First-principles data

niobium tetrabromide (NbBr<sub>4</sub>) in C2/m by rev-vdW-DF2 => volume 28.9 Å^3/atom; vs expt.: volume = 28.93 Å³/atom (298 K, diffraction)
ordered Hf<sub>0.25</sub>Zr<sub>0.25</sub>Ti<sub>0.5</sub>Si in Pmmm, under an applied pressure of 6 GPa by PET-OMAD-S (machine-learned potential) => volume 15.0 Å^3/atom
SnGeO4 in Cmmm, -3% uniaxial strain along [001] by rigid-ion Morse (force field) => volume 10.5 Å^3/atom
PbTi<sub>2</sub>SnO<sub>6</sub> in P4/mmm by DFT-PBE => volume 12.4 Å^3/atom
Ti3SnS8 in P-4m2 by rev-vdW-DF2 => volume 19.5 Å^3/atom
LiAgGeO<sub>3</sub> in Pmm2 by DFT-PBE => volume 14.0 Å^3/atom
silver(I) selenide (Ag<sub>2</sub>Se) in I4/mmm by DFT-r2SCAN => volume 21.8 Å^3/atom; vs expt.: Ag2Se (P212121): volume = 19.80 Å³/atom (diffraction)
TiPtNi<sub>2</sub>Si<sub>8</sub> in Cmmm by DFT-PBEsol => volume 14.5 Å^3/atom
ordered CoNiGe<sub>0.5</sub>Si<sub>1.5</sub> in Pm by DFT-PBE => volume 12.3 Å^3/atom
Ti<sub>2</sub>GeO<sub>6</sub> in C222, uniaxial strain ∥ [100]: -1.2% by DFT-PBEsol => volume 18.7 Å^3/atom
ZnO in F-43m, -3% biaxial strain in the (110) plane by PET-OMat-S (machine-learned potential) => volume 12.0 Å^3/atom; vs expt.: unstrained ZnO (P63mc): volume = 11.90 Å³/atom (298 K, diffraction)
CsCl-type CaTl by DFT (LDA) => volume 26.9 Å^3/atom; vs expt.: volume = 28.47 Å³/atom (diffraction)
ZrN in P63/mmc, -0.5% uniaxial strain along [0001] by DFT-r2SCAN => volume 12.0 Å^3/atom; vs expt.: unstrained ZrN (Fm-3m): volume = 11.99 Å³/atom (diffraction)
Mg<sub>2</sub>PtPd in Fm-3m, uniaxial strain ∥ [111]: -0.5% by EAM (force field) => volume 17.7 Å^3/atom
Ga<sub>2</sub>AlP<sub>3</sub> in I-4m2, under biaxial strain of -1.5% in the (001) plane by DFT-PBE => volume 20.8 Å^3/atom
titanium orthosilicate (TiSiO<sub>4</sub>) in P2, uniaxial strain ∥ [010]: -1.6% by rigid-ion Morse (force field) => volume 15.3 Å^3/atom
ordered HgS<sub>0.5</sub>Se<sub>0.5</sub> in Cm by Stillinger-Weber (force field) => volume 26.6 Å^3/atom
MoSi2-type Au<sub>2</sub>Al, under an applied pressure of 16 GPa by DFT-PBEsol => volume 14.8 Å^3/atom
InGaSSe in P-6m2, +1% biaxial strain in the (0001) plane by PET-MAD-S 1.6+D3(BJ) (machine-learned potential) => volume 25.4 Å^3/atom
Os3NiSb3As5 in Pm, -3% biaxial strain in the (001) plane by PET-OMat-S (machine-learned potential) => volume 18.1 Å^3/atom
ordered PbZr<sub>0.5</sub>Ti<sub>0.5</sub>O<sub>3</sub> in P4/mmm by DFT-PBE => volume 13.6 Å^3/atom
GeSSe in Cc by DFT-PBEsol => volume 25.1 Å^3/atom
ordered GaSe<sub>0.5</sub>S<sub>0.5</sub> in P-6m2, uniaxial strain ∥ [1-100]: -1.6% by MACE-MPA-0+D3(BJ) (machine-learned potential) => volume 23.3 Å^3/atom
zinc metastannate (ZnSnO<sub>3</sub>) in R32 by DFT-PBEsol => volume 11.4 Å^3/atom